Simulation summary

According to PBE+D3, Reuss's bound, as under hydrostatic pressure, Bi1 Mn2 O5 (No. 55) has a bulk modulus B of 140 GPa. In the lab, it shows a bulk modulus of 138 GPa (synchrotron powder XRD in diamond anvil cell).

At the r2SCAN meta-GGA level, diiron arsenide (Fe<sub>2</sub>As) (No. 129) shows a bulk modulus B of 114 GPa. Experiment gives it a bulk modulus of 168.6 GPa (high-pressure synchrotron X-ray diffraction).